PET-OMAD-S (machine-learned potential) run on Mg4Au3In (space group R-3m) finished: elastic constant C44 = 18.40 GPa, Poisson's ratio (Hill average) = 0.364, longitudinal speed of sound in a polycrystal = 3.346 km/s, transverse speed of sound in a polycrystal = 1.548 km/s, elastic Debye temperature = 197.2 K
DFT (LDA) run on CaIrFeGe2 (space group I-4m2, no. 119) finished: magnetic moment = 0.08 μB/atom
DFT-PBEsol run on Au2Al2GeO6 (space group C2/m, no. 12) finished: mean distance from the Au site to its 4 nearest neighbours = 2.467 Å
DFT-PBEsol run on Lu2SSe2 (space group Immm, no. 71), uniaxial [001] strain of +2%, laterally clamped finished: electron effective mass = 0.34 m_e
r²SCAN+D3(BJ) run on rhombohedral elemental sulfur, at p = 1.5 GPa finished: lowest optical phonon at the zone centre (negative if imaginary) = 110.8 cm⁻¹
DFT-PBEsol run on HfCuSn (space group P63mc, no. 186) finished: formation energy = -0.33 eV/atom
DFT-r2SCAN run on Al4GaAs5 (space group I-4, no. 82) finished: hole mass (harmonic mean over directions) = 0.241 m_e, shear modulus (Hill average) = 45.50 GPa, Young's modulus (Hill average) = 113.7 GPa, Poisson's ratio (Hill average) = 0.249, Vickers hardness (empirical estimate) = 6.871 GPa
WC run on Fe4PdPtB4 (space group P4/m), spins alternating (001) planes finished: magnetic moment = 0.00 μB/atom
DFT-r2SCAN run on PtCo7 (space group P-6m2, no. 187) finished: calculated band gap = 0.00 eV
DFT-PBEsol run on VNi (space group I41/amd) finished: energy relative to the CsCl type structure = -99.73 meV/atom, Poisson's ratio (Hill average) = 0.348, longitudinal speed of sound in a polycrystal = 6.290 km/s, transverse speed of sound in a polycrystal = 3.035 km/s, elastic Debye temperature = 447.9 K
DFT-r2SCAN run on Ir8Te5S7 (space group P1, no. 1), under biaxial strain of +1.2% in the (001) plane finished: longest distance from Te to its first shell of neighbours = 2.645 Å, strain normal to the (001) plane = -0.707 %
DFT-PBEsol run on Sn4Ge4SeSTe6 (space group Pm), -1% biaxial strain in the (001) plane finished: volume = 26.7 Å³/atom
DFT-r2SCAN run on Co4PtNi3 (space group C2/m, no. 12), under biaxial strain of -2.25% in the (100) plane finished: calculated band gap = 0.00 eV
DFT-PBEsol run on Bi2InGaC2O2 (space group P3m1, no. 156) finished: elastic Debye temperature = 322.2 K
r²SCAN+D3(BJ) run on C6Al2Cl10N2S4 (space group P-1, no. 2) (remark: doubtful) finished: hole mass (harmonic mean over directions) = 3.002 m_e
DFT-PBEsol run on Cd2HfZrN4 (space group Imma, no. 74), Imma atomic arrangement with 62% mixed pairs finished: formation energy = -0.72 eV/atom
DFT-HSE06 run on YCuGeS3 (space group P21/m) finished: formation energy = -1.11 eV/atom
PET-OMat-S (machine-learned potential) run on OsSnPb (space group Ima2, no. 46) (remark: without LO-TO splitting) finished: highest zone-center phonon = 167 cm-1
DFT-PBEsol run on PtMn (space group P4/mmm) (remark: doubtful: the run may have ended in a false, metastable or unconverged electronic or spin state) finished: formation energy = -0.39 eV/atom
DFT-PBEsol run on SnSiGeO6 (space group P1, no. 1) finished: electron effective mass = 0.46 m_e
DFT-r2SCAN run on YCoIr4 (space group Cmmm, no. 65), at p = 10 GPa finished: density of states within about 0.2 eV of the Fermi level = 1.196 states/eV per atom
DFT (LDA) run on Ti3Se4Te2 (space group P3m1, no. 156), at p = 3 GPa finished: density of states within about 0.2 eV of the Fermi level = 0.584 states/eV per atom
PBEsol+DMFT run on MnCo4Te6 (space group R-3, no. 148) (remark: not the ground state) finished: calculated band gap = 0.00 eV
DFT-PBEsol run on SnPtO4 (space group Cmmm, no. 65), under biaxial strain of +1.5% in the (100) plane finished: volume = 11.8 Å³/atom
DFT-PBEsol run on BaSrAu2O8 (space group P1) finished: formation energy = -1.10 eV/atom
MS2 run on Pb2ZnGe2O7 (space group P-421m) (remark: doubtful: it includes the strain energy of another functional's geometry) finished: formation energy = -1.54 eV/atom
EAM (force field) run on Au4Ag (space group I4/m, no. 87) finished: bulk modulus = 157 GPa
MACE-MPA-0 (machine-learned potential) run on LuSiNO2 (space group Imma, no. 74) (remark: without LO-TO splitting) finished: highest zone-center phonon = 857 cm-1
PET-OMat-S (machine-learned potential) run on BaYb2NiO5 (space group Immm, no. 71), [001] axis strained uniaxially by -0.75% finished: volume = 13.4 Å³/atom [experiment: unstrained BaYb2NiO5 (Immm): volume = 13.11 Å³/atom (diffraction)]
r²SCAN-L run on Ag7Ga2 (space group P-3m1, no. 164), [0001] axis strained uniaxially by -1% finished: calculated band gap = 0.00 eV
DFT-HSE06 run on IrIn2 (space group Fddd, no. 70), [100] axis strained uniaxially by -1.5% finished: calculated band gap = 0.00 eV
DFT-HSE06 run on Pd2AgCu2In (space group P-6m2, no. 187), at p = 4 GPa finished: calculated band gap = 0.00 eV